Calculated properties

Pb2HfSnO6 (lead hafnium tin oxide) (Amm2); WC (remark: doubtful: it includes the strain energy of another functional's geometry); E_f -2.0 eV atom⁻¹
intermetallic MnPdCoNi5 (Pmm2); MACE-MPA-0 (machine-learned potential); E_f 0.0 eV atom⁻¹
β-Si3N4 (P63/m), started as P63/m; SCAN (remark: doubtful: it includes the strain energy of another functional's geometry); E_f -1.2 eV atom⁻¹; vs measured: formation enthalpy -828 kJ/mol (powder, 298.15 K, fluorine combustion calorimetry)
Hf2Zr5CN6 (Cm); PBEsol; E_f -1.9 eV atom⁻¹
ordered Ba0.5Ca0.5ZrO3 (Fm-3m); PBEsol; E_f -3.3 eV atom⁻¹
intermetallic Hf4Al3 (P6/mmm); PBE (remark: doubtful: it includes the strain energy of another functional's geometry); E_f -0.4 eV atom⁻¹
Hf2ZrSiO8 (I-4m2); RPBE (remark: doubtful: it includes the strain energy of another functional's geometry); E_f -2.9 eV atom⁻¹
TaTi3O8 (tantalum titanium oxide) (Cmmm); PBE; E_f -3.0 eV atom⁻¹